First-principles data

compound & space group & system & theory & volume [Å³ per atom] & experiment \\
\hline
NaSr$_2$O$_6$Cl & Fm$\bar{3}$m & - & PBEsol & 11.5 & - \\
Al$_2$CS & R3m & uniaxial [11$\bar{2}$0] strain of -1% & PBE & 15.8 & - \\
SnGeSi$_2$O$_8$ & P3m1 & - & rigid-ion Morse (force field) & 20.6 & - \\
CrB-type VB & - & -0.75% biaxial strain parallel to (001) & PBE & 9.0 & unstrained VB (Cmcm): volume 9.16 Å³/atom (295 K, diffraction) \\